DFT results

formula & symmetry & case & theory & remark & top optical phonon [cm-1] & experiment \\
\hline
SnGe3 & Cmcm & - & PET-OMat-S (machine-learned potential) & without LO-TO splitting & 256 & - \\
hcp La & - & biaxial ε$_{∥}$ = -1.6%, (0001) plane & revPBE+D3(BJ) & without LO-TO splitting & 88 & - \\
LiPbSi & P6$_{3}$/mmc, no. 194 & - & MACE-MPA-0 (machine-learned potential) & without LO-TO splitting & 264 & - \\
KN$_{3}$ & P4/mmm, no. 123 & keeping the RbN$_{3}$ lattice & DFT-PBEsol & without LO-TO splitting & 2186 & unstrained KN3 (I4/mcm): highest zone-centre phonon = 2002 cm⁻¹ (infrared) \\
RuCo2NiSi8 & Cmmm & - & GFN1-xTB (tight binding) & doubtful: it relaxed to a cell whose proportions differ from the given one's by over 8%; without LO-TO splitting & 393 & - \\
ThGa2 & I41/amd & -0.8% biaxial strain in the (001) plane & MACE-MPA-0 (machine-learned potential) & without LO-TO splitting & 260 & - \\
Ti7IrSi8 & Pm & - & MACE-MPA-0 (machine-learned potential) & without LO-TO splitting & 392 & - \\
Mg2TiGeO6 & R3 & - & rigid-ion Morse (force field) & without LO-TO splitting & 831 & - \\
WMo$_{3}$S$_{5}$Se$_{3}$ & Pm, no. 6 & [010], [001] shear strain component = +6.75% & PBE+D3(BJ) & without LO-TO splitting & 449 & - \\
Sr$_{2}$ZrSnO$_{6}$ & I4/m, no. 87 & - & SevenNet-0 (machine-learned potential) & without LO-TO splitting & 746 & - \\
wurtzite AlSb & P63mc & +2% biaxial strain in the (10-10) plane & DFT-PBE & without LO-TO splitting & 301 & unstrained AlSb (F-43m): highest zone-centre phonon = 319 cm⁻¹ (infrared reststrahlen reflectivity) \\
Zr$_{3}$Ta$_{5}$C$_{8}$ & R-3m, no. 166 & - & MACE-MPA-0 (machine-learned potential) & without LO-TO splitting & 686 & - \\
ordered Hg$_{0.25}$Zn$_{0.75}$Se & P3m1, no. 156 & - & PET-OMat-S+D3(BJ) (machine-learned potential) & without LO-TO splitting & 234 & - \\
zinc-blende CdSe & F-43m & - & RPBE & without LO-TO splitting & 153 & zone-centre TO phonon = 169 cm⁻¹ (zincblende, 300 K) \\
IrNi$_{3}$SiGe$_{3}$ & Pm, no. 6 & - & MACE-MPA-0 (machine-learned potential) & without LO-TO splitting & 307 & - \\
PtNiCu2 & C2/m & at 3 GPa & DFT-PBE & without LO-TO splitting & 255 & - \\